1. orthorhombic ruthenium sesquisilicide: PET-MAD (a learned potential that was trained on r2SCAN), at its own relaxed structure and not DFT's formation energy -0.6 eV per atom
2. K6Yb3P5S20 (space group C2/c): BLYP formation energy -1.0 eV per atom
3. CdIn2S4 (space group Fd-3m): RPBE formation energy -0.6 eV per atom
4. tungsten tetrachloride (space group C2/m): optB88-vdW formation energy -1.1 eV per atom [measured: formation enthalpy = -443.1 kJ/mol (298 K)]
5. copper zinc germanium selenide (space group I-4): OFR2 formation energy -0.4 eV per atom
6. rutile-type chromium dioxide: DFT-LDA formation energy -2.2 eV per atom [measured: formation enthalpy = -585 kJ/mol]
7. alpha-quartz-type gallium arsenate (space group P3<sub>1</sub>21): HSE06+D3 formation energy -1.6 eV per atom [measured: formation enthalpy = -240.6 kcal/mol (298 K)]
8. NdPO4 (space group P21/c): B3LYP formation energy -3.2 eV per atom [measured: formation enthalpy = -1965 kJ/mol (monazite, powder, 298.15 K, high temperature drop solution calorimetry)]
9. orthorhombic zinc silicon nitride: HSEsol formation energy -1.0 eV per atom
10. Y<sub>5</sub>Si<sub>3</sub> (space group P6<sub>3</sub>/mcm), on the r2SCAN structure: RPA formation energy -0.8 eV per atom
11. LiCa<sub>3</sub>OsO<sub>6</sub> (space group R-3c): rVV10 formation energy -2.5 eV per atom
12. CaTi2O4-type magnesium chromite: B3LYP formation energy -2.6 eV per atom [measured: MgCr2O4 (Fd-3m): formation enthalpy = -1784.1 kJ/mol (298 K)]
13. indium phosphide: MACE-MPA-0 (a learned potential that was trained on PBE), at its own relaxed structure and not DFT's formation energy -0.2 eV per atom [measured: formation enthalpy = -88.7 kJ/mol (298 K)]
14. Ba<sub>2</sub>BiFeS<sub>5</sub> (space group Pnma): DFT (PBEsol) formation energy -1.2 eV per atom
15. Ba<sub>3</sub>Er<sub>2</sub>P<sub>4</sub>S<sub>16</sub> (space group Pbcn): optB88-vdW formation energy -1.3 eV per atom
16. C15 MgCu<sub>2</sub>: HSEsol formation energy -0.1 eV per atom [measured: formation enthalpy = -35 kJ/mol (C15)]
17. Ba<sub>2</sub>InSbSe<sub>5</sub> (space group Cmc2<sub>1</sub>): r2SCAN0 formation energy -1.5 eV per atom
18. L12 ScPt<sub>3</sub> (space group Pm-3m): DFT (PBE) formation energy -1.0 eV per atom [measured: formation enthalpy = -380 kJ/mol]
19. Ti5Si3 (space group P63/mcm): revTPSS formation energy -0.9 eV per atom [measured: formation enthalpy = -138.4 kcal/mol (298 K)]
20. Na<sub>3</sub>MoO<sub>4</sub>Cl (space group P4/nmm): B3LYP formation energy -2.2 eV per atom
21. MoPt2-type VPt<sub>2</sub>: r2SCAN+D3 formation energy -0.6 eV per atom [measured: formation enthalpy = -111.6 kJ/mol (direct synthesis calorimetry at 1473 K)]
22. 3C-silicon carbide (space group F-43m): vdW-DF-cx formation energy -0.3 eV per atom [measured: formation enthalpy = -65.3 kJ/mol (cubic, beta, 298.15 K)]
23. lanthanum tritelluride (space group Cmcm): optB88-vdW formation energy -1.1 eV per atom
24. CsYCdSe<sub>3</sub> (space group Cmcm): revPBE formation energy -1.4 eV per atom
25. Li2ZrF6 (space group P-31m): RPBE formation energy -3.3 eV per atom
26. pyrite-type nickel disulfide (space group Pa-3): BEEF-vdW formation energy -0.2 eV per atom [measured: formation enthalpy = -130 kJ/mol, or -0.46 eV/atom]
27. CdI2-type manganese(II) iodide: hybrid DFT (HSE06) formation energy -0.9 eV per atom [measured: formation enthalpy = -58 kcal/mol (298 K)]
28. BaAl<sub>4</sub>Se<sub>7</sub> (space group Pc): hybrid DFT (HSE06) formation energy -1.3 eV per atom
29. HoAu<sub>3</sub> (space group Pmmn): BEEF-vdW, with its ensemble's spread formation energy -0.7 eV per atom
30. K<sub>2</sub>PdSe<sub>10</sub> (space group Pbam): optB88-vdW formation energy -0.4 eV per atom
31. Tm2ZnS4 (space group Pnma): DFT (PBE) formation energy -1.7 eV per atom
32. skutterudite LaRu<sub>4</sub>P<sub>12</sub>: r2SCAN0 formation energy -0.9 eV per atom